crystal  space group  case  functional  remark  result  lab value
face-centered cubic Ru  -  -  HSE12s  -  volume per atom 13.1 A^3/atom  Ru (P63/mmc): volume 13.55 Å³/atom (diffraction)
rhombohedral Mg2CoCuO6  R3  constrained to the Mg2IrCuO6 lattice  DFT-HSE06  doubtful  calculated band-gap energy 0.00 eV  -
tetragonal Ba2TaGeO6  P4/mmm  -  MS-PBEl  -  formation enthalpy -2.51 eV/atom  -
chalcopyrite ZnSiAs2  -  (110) biaxial strain, ε_∥ = -3.6%, ε_⊥ = 0  DFT-r2SCAN  -  energy difference ΔE with respect to the unstrained lattice 36.41 meV per atom; direction-averaged in-plane stress σ_ip (positive for tension) -8.024 GPa  -
orthorhombic BaCaZnP2  Cmc21  -  PET-OMat-S (machine-learned potential)  -  lowest q = 0 optical phonon frequency ν_opt (minus sign if imaginary) 67.17 cm^-1  -
rhombohedral RbYIn2I6  R3  -  r²SCAN-L  -  directional harmonic mean hole mass ⟨1/m_h*⟩⁻¹ 0.969 m0  -
monoclinic Zn4HfGeO8  C2/m  -  DFT-HSE06  -  calculated minimum direct band gap 3.572 eV  -
monoclinic Cu2HgGeSe3Te  Cm  under uniaxial strain of +1.2% in the [010] direction  PET-MAD-S 1.6 (machine-learned potential)  -  energy difference ΔE with respect to the unstrained lattice 0.612 meV per atom; σ_uniaxial (tensile > 0) 0.680 GPa  -
cubic BaTiO3  Pm-3m  -  MACE-MPA-0 (machine-learned potential)  -  volume per atom 13.1 A^3/atom  volume 12.86 Å³/atom (diffraction)
ZrHfCrC  P-6m2  -  SevenNet-l3i5 (machine-learned potential)  -  formation enthalpy -0.17 eV/atom  -
Al4B3P7  Imm2  -  DFT-PBEsol  -  directional harmonic mean hole mass ⟨1/m_h*⟩⁻¹ 0.316 m0  -
tetragonal ZrWCoSi2  I-4m2  under biaxial strain of +1.5% in the (001) plane  rMS-RPBEl  -  total magnetic moment per atom 0.35 μB per atom  -
tetragonal Sn3SeTe2  I4/mmm  under uniaxial strain of +1.5% in the [001] direction  DFT-r2SCAN  -  energy difference ΔE with respect to the unstrained lattice 2.466 meV per atom; σ_uniaxial (tensile > 0) 1.693 GPa  -
cubic Nb3Au  Pm-3n  under uniaxial strain of -0.75% in the [001] direction  optB88-vdW  -  N(E) within ~0.2 eV of E_F 1.456 states/eV per atom  -
tetragonal TiMnAu6  P4/mmm  -  LAK  -  N(E) within ~0.2 eV of E_F 0.513 states/eV per atom; near-E_F spin polarization 1.32 %; maximum atom-resolved spin moment 4.354 Bohr magnetons  -
rhombohedral Al6Si5  R-3c  -  DFT-PBEsol  -  calculated minimum direct band gap 0.881 eV  -
hexagonal SrHOCl  P63mc  under biaxial strain of +0.75% in the (11-20) plane  DFT-HSE06  -  calculated band-gap energy 6.51 eV  -
monoclinic Ti2Ta2Ru2Co3Ni3  Cm  -  DFT-PBEsol  doubtful: the cells may differ in a second way, such as a distortion that only some of them made, so their differences needn't come from the stated change  relative energy vs. R3m ordering 4.434 meV per atom  -
tetragonal FeCo5Li2  I4/mmm  -  DFT (LDA)  -  formation enthalpy 0.23 eV/atom  -
C12H10Br2ZnN2O4  P-1  -  DD-RSH-CAM  -  calculated band-gap energy 4.96 eV  -
tetragonal Pd2AgSn  P4/mmm  -  DFT-r2SCAN  -  lowest q = 0 optical phonon frequency ν_opt (minus sign if imaginary) 68.20 cm^-1  -
tetragonal Rb2SI4  I4/mmm  constrained to the Rb2SBr4 lattice  DFT-HSE06  -  calculated band-gap energy 2.00 eV  -
WS2  -  sheet  PET-OMat-S (machine-learned potential)  without LO-TO splitting  top zone-centre optical mode 425 cm^-1  -
monoclinic WSbS5  C2/c  -  DFT-PBEsol  without LO-TO splitting  top zone-centre optical mode 431 cm^-1  -